First-principles data

PBE+U gives Sr2SbCoO5 in Ima2 a highest spin moment of any atom of 2.620 Bohr magnetons.
SevenNet-0+D3(BJ) (machine-learned potential) predicts that a sheet of PbO (remark: without LO-TO splitting) has an ω_max(Γ) of 456 cm-1.
DFT-PBEsol gives ordered Ba0.5Ca0.5TiO3 in Amm2 (biaxial ε_∥ = +2%, (001) plane) a hole eff. mass (directional harmonic avg.) of 1.323 m_0.
PET-OMat-S (machine-learned potential) predicts that Cr2Nb4C3 in P-3m1 has an incompressibility of 203 GPa.
DFT-PBEsol gives MnP-type GeNi a calculated energy band gap of 0.00 eV.
GW (G₀W₀@PBE) gives wurtzite BN (uniaxial strain ∥ [0001]: +1%) a calculated E_g^dir of 10.28 eV. In experiments on BN (hexagonal (layered), P63/mmc), the smallest direct gap is 6.42 eV (film, 300 K, photocurrent excitation spectroscopy).
DFT-PBEsol gives Sr2KAsCl2 in P-6m2 (remark: doubtful) a static dielectric constant ε_0 of 13.0.
DFT-r2SCAN predicts that ordered Ge0.5Sn0.5O2 in Cmmm has an incompressibility of 230 GPa.
MACE-MPA-0+D3(BJ) (machine-learned potential) gives In2GaLaO6 in R3 a c44 of 50.50 GPa, a Poisson's ratio (Voigt–Reuss–Hill average) of 0.324, a speed of sound (longitudinal, polycrystalline) of 5.491 km s⁻¹, a transverse elastic wave velocity in the polycrystal of 2.800 km s⁻¹ and a Θ_D (elastic) of 399.1 K.
rev-vdW-DF2 predicts that ZnPbS2 in R-3m has a cell volume per atom of 25.5 Å³ per atom.
DFT-PBEsol gives CoMnZrSc in P4mm a DOS within ~0.2 eV of E_F of 0.815 states/eV per atom, a Fermi-surface average of v_F of 2.673 10⁵ m/s, a spin polarisation in the vicinity of the Fermi level of -56.26 % and a highest spin moment of any atom of 1.071 Bohr magnetons.
DFT-PBEsol predicts that ordered In0.5Ga0.5AlO3 in Cm (biaxial ε_∥ = +0.75%, (010) plane) has an average electron effective mass of 0.29 m_0.
rev-vdW-DF2 gives AlBN2 in P-62m a lattice parameter a of 4.895 Å, a c of 6.431 Å, a ρ of 2.456 g/cm³, a mean NN distance of 1.557 Å, a shortest Al nearest-neighbour distance of 1.745 Å and a maximum distance from Al to its first-shell neighbors of 1.873 Å.
DFT (LDA) gives Ge2ZnO3 in P4mm (on the lattice of Sn2ZnO3) a hole eff. mass (directional harmonic avg.) of 0.824 m_0.
GFN1-xTB (tight binding) predicts that InGa3N4 in Pm (+1% uniaxial strain along [010]) has a cell volume per atom of 14.0 Å³ per atom.
DFT-r2SCAN predicts that K2GeBr6 in Fm-3m has a cell volume per atom of 31.3 Å³ per atom.